Calculated properties

1. B2 TiFe: optB88-vdW shear modulus (isotropic average) 95.7 GPa, tensile modulus (isotropic) 247 GPa, polycrystalline Poisson's ratio ν 0.292, single-crystal elastic constant C11 390 GPa, single-crystal elastic constant C12 102 GPa, single-crystal elastic constant C13 102 GPa; vs lab value: C11 = 310 GPa (B2 (CsCl type), ultrasonic resonance and velocity), C12 = 86 GPa (B2 (CsCl type), ultrasonic resonance and velocity)
2. K₂ZnSn₂Se₆ (space group P4/ncc, tetragonal): rev-vdW-DF2 enthalpy of formation -0.72 eV/atom
3. D03 Fe₃Ga: BEEF-vdW volume per atom 12.3 Å³ per atom; vs lab value: Fe3Ga (Pm-3m): volume = 12.67 Å³/atom (diffraction)
4. phenacite (Be₂SiO₄): PBE+D3 theoretical direct gap Eg^dir 6.00 eV; vs lab value: band gap = 8.5 eV (single crystal, 300 K, estimate from VUV reflection and luminescence excitation spectra)
5. post-perovskite CaPtO₃: BEEF-vdW volume per atom 12.0 Å³ per atom; vs lab value: volume = 11.40 Å³/atom (diffraction)
6. zinc-blende BeSe (space group F-43m): revPBE volume per atom 17.7 Å³ per atom
7. hexagonal CrH (space group P63/mmc): revPBE spin moment per Cr atom 0.00 μ_B
8. bismutocolumbite (BiNbO₄): revPBE+D3 volume per atom 14.0 Å³ per atom; vs lab value: volume = 13.83 Å³/atom (diffraction)